ferroelectric orthorhombic hafnium oxide was studied in HSE06@PBE, where its computed electronic band gap equals 6.2 eV. In experiments on HfO2 (monoclinic, P21/c), the band gap is 6.0 eV (approximate).

Within DFT-PBEsol, FeSi-type GeRu (remark: doubtful: the gap is so narrow that the bands may be crossed or inverted) is found to have a computed electronic band gap of 0.1 eV. Experimentally, it has a band gap of 0.15 eV (B20 cubic, ceramic, electrical resistivity).

Within PBE+D3(BJ), BaSi₄Sr (I-4m2, no. 119) is found to have a computed electronic band gap of 0.0 eV.

the AlGaInSb₃ (100) surface (Imm2, no. 44) (6.7 Å thick) was studied in DFT-PBE, where its computed electronic band gap equals 0.0 eV.

Within hybrid DFT (HSE06), the Ga₂NP (100) surface (Pmn2₁, no. 31) (7.0 Å thick) is found to have a computed electronic band gap of 3.0 eV.

the wurtzite magnesium telluride (11-20) surface (11.4 Å thick) was studied in PBE0@PBE, where its computed electronic band gap equals 4.1 eV. In the lab, bulk MgTe (β, wurtzite, P63mc) shows a band gap of 3.49 eV (direct).

the indium fluoride (11-20) surface (R-3c, no. 167) (13.5 Å thick) was studied in DFT-PBEsol, where its computed electronic band gap equals 2.9 eV. When bulk InF3 (R-3c) is measured, the band gap is 8.2 eV.

Within HSE06@PBE, the AlBN₂ (11-20) surface (R3m, no. 160) (5.7 Å thick) is found to have a computed electronic band gap of 3.9 eV.